When Ta (Im-3m) is calculated with PBEsol, the volume is 17.7 Å³/atom. Experimentally, it has a volume of 18.01 Å³/atom (diffraction).

We ran HSE06 on K₂NaInF₆ (#225) and found that its theoretical band gap is 7.65 eV.

We ran r2SCAN on AlB2-type ZrB₂ (at 5 GPa) and found that its ρλ product along [001] is 23.79 10⁻¹⁶ Ω m².

We ran PBEsol on ZnO (F-43m) and found that its incompressibility is 147 GPa. As measured, ZnO (wurtzite, P63mc) has a bulk modulus of 143 GPa.

When cubic NiAs₂ is calculated with PET-OMAD-S (machine-learned potential), the incompressibility is 122 GPa.

We ran PBEsol on Al (#225) and found that its frequency of the highest optical mode at Γ in the computed cell is 328.6 cm-1.

When RbKF2 (P4/mmm) is calculated with PBEsol, the volume is 20.4 Å³/atom.

We ran r2SCANh on NaLi₃Br₄ (#221) (remark: doubtful: it includes the strain energy of another functional's geometry) and found that its mixing energy relative to NaBr and LiBr in the Fm3̄m structure is 20.98 meV/atom.